Pt5CoCu4Bi2 (space group Cm, No. 8) by LDA => net magnetic moment μ 0.2 μB/atom
UAsSe (space group P4/nmm, No. 129) by PBEsol+SOC => net magnetic moment μ 0.6 μB/atom; vs measured: saturation moment per atom 0.43 μB (4.2 K, spontaneous moment from easy-axis magnetisation)